Computed values

Task: estimate the HSE06+D3(BJ) result for SNF [P4̄2₁c] (under an applied pressure of 1 GPa).
Answer: calculated min. direct gap 5.225 eV

Task: estimate the GW (G0W0@r2SCAN) result for BaBiO₂Cl [I4mm].
Answer: calculated min. direct gap 3.490 eV
Experiment gives BaBiO2Cl (Cmcm) a band gap of 3.71 eV (powder, UV-vis diffuse reflectance).

Task: estimate the HSE06 hybrid DFT result for RbLi₂SbBr₆ [R3̄] (+1.6% (0001) biaxial strain, out-of-plane dimension fixed).
Answer: calculated min. direct gap 3.705 eV, total energy per atom referenced to zero strain 1.901 meV atom⁻¹ and average in-plane stress (σxx + σyy)/2 (tensile > 0) 0.523 GPa

Q: What does r2SCAN meta-GGA give for Sr2TiO4 [Pbam]?
A: The calculated min. direct gap is 3.065 eV.

Task: estimate the HSE06 hybrid DFT result for SiO₂ [C222₁] (uniaxial strain ε = +3% along [001]).
Answer: calculated min. direct gap 7.456 eV
Experiment gives unstrained SiO2 (P42/mnm) an optical gap of 8.75 eV (single crystal, 290 K, optical absorption threshold).

Q: What does r2SCAN meta-GGA give for AgInTe₂ [I4̄2d] (uniaxial strain ε = +1.5% along [110])?
A: The calculated min. direct gap is 0.529 eV.
In experiments on unstrained AgInTe2 (I-42d), the smallest direct gap is 1.12 eV (300 K, absorption).

Q: What does r2SCAN+D3(BJ) give for InSiTe₃ [P3̄1m] (-2.4% uniaxial deformation along [11̄00], cell otherwise fixed)?
A: The calculated min. direct gap is 0.918 eV.

Task: estimate the DD-r2SCANH result for pseudocubic CdIn₂Se₄.
Answer: calculated min. direct gap 2.101 eV
In the lab, it shows a smallest direct gap of 1.73 eV (α, absorption edge).

Task: estimate the DD-RSH-CAM result for Na₂CdS₂ [P3m1].
Answer: calculated min. direct gap 2.545 eV

Task: estimate the EV93 result for ordered Ga₀.₈Al₀.₂As [I4̄m2].
Answer: calculated min. direct gap 1.200 eV
As measured, Ga0.8Al0.2As (alloy, F-43m) has a band gap of 1.7 eV (film, host layers of quantum well solar cell).

Q: What does HISS+SOC give for BeAgVO₄ [I4̄]?
A: The calculated min. direct gap is 4.272 eV.

Q: What does r2SCAN+SOC give for Na₂InScSeS₃ [Pm]?
A: The calculated min. direct gap is 1.763 eV.

Q: What does HSE06 hybrid DFT give for ordered Sn₀.₅Si₀.₅O₂ [I4̄] (under an applied pressure of 10 GPa)?
A: The calculated min. direct gap is 5.179 eV.

Q: What does HSE06 hybrid DFT give for ordered In₀.₂₅Ga₀.₅Al₀.₂₅P [P4̄m2]?
A: The calculated min. direct gap is 2.176 eV.

Q: What does HSE06 hybrid DFT give for GeC [P-6m2]?
A: The calculated min. direct gap is 2.371 eV.

Q: What does DD-r2SCANH give for Cs₂SeSO₅ [P1]?
A: The calculated min. direct gap is 7.612 eV.

Q: What does GW (G0W0@PBE) give for ScAgO2 [P63/mmc] (+1% biaxial strain in the (0001) plane)?
A: The calculated min. direct gap is 4.052 eV.

Q: What does HLE16 give for NaGaSe₂O₈ [C2/m] (constrained to the AgGaSe₂O₈ lattice)?
A: The calculated min. direct gap is 3.404 eV.

Q: What does HSE06 hybrid DFT give for ordered Ga₀.₅Al₀.₅P₀.₅Sb₀.₅ [Pmm2]?
A: The calculated min. direct gap is 1.058 eV.

Task: estimate the HSE06+D3(BJ) result for AuGaTe₂ [P1] (remark: doubtful).
Answer: calculated min. direct gap 0.974 eV

Task: estimate the HISS result for Pb₆SnTe₇ [R3̄m].
Answer: calculated min. direct gap 1.104 eV

Q: What does HSE06 hybrid DFT give for Sr₂Y₂NaAgSe₆ [Amm2]?
A: The calculated min. direct gap is 2.517 eV.

Task: estimate the HSE06 hybrid DFT result for HgBe₂SSe₂ [P3m1].
Answer: calculated min. direct gap 1.475 eV and hole effective mass (harmonic mean over directions) 0.411 m₀

Q: What does DFT (PBEsol) give for K₂MgGeSe₄ [I4̄2m] (+3.6% equibiaxial strain in (110))?
A: The calculated min. direct gap is 1.827 eV.

Task: estimate the DFT-LDA result for Mg₃BN₃ [P4/mmm].
Answer: calculated min. direct gap 0.498 eV

Task: estimate the evGW0@r2SCAN result for AlAsO₄ [Cmcm].
Answer: calculated min. direct gap 6.456 eV

Q: What does r2SCAN+rVV10 give for SnCdTe2 [P3m1]?
A: The calculated min. direct gap is 1.187 eV.

Task: estimate the RS-DDH result for greenockite (CdS) (uniaxial strain ε = +1% along [112̄0]).
Answer: calculated min. direct gap 2.258 eV
In experiments on unstrained CdS (greenockite, P63mc), the band gap is 2.4 eV.

Task: estimate the DFT (PBEsol) result for TlIn₃H₄Se₄ [P1] (constrained to the TlIn₃H₄S₄ lattice).
Answer: calculated min. direct gap 1.556 eV

Q: What does HSE06 hybrid DFT give for GeSi₂ [P3̄m1] (under an applied pressure of 1 GPa)?
A: The calculated min. direct gap is 1.981 eV.

Q: What does PBEsol+D3(BJ) give for AgAlO₂ [Pna2₁] (-3.6% equibiaxial strain in (001))?
A: The calculated min. direct gap is 0.909 eV.

Task: estimate the OFR2 result for SiSbH [R3m].
Answer: calculated min. direct gap 1.951 eV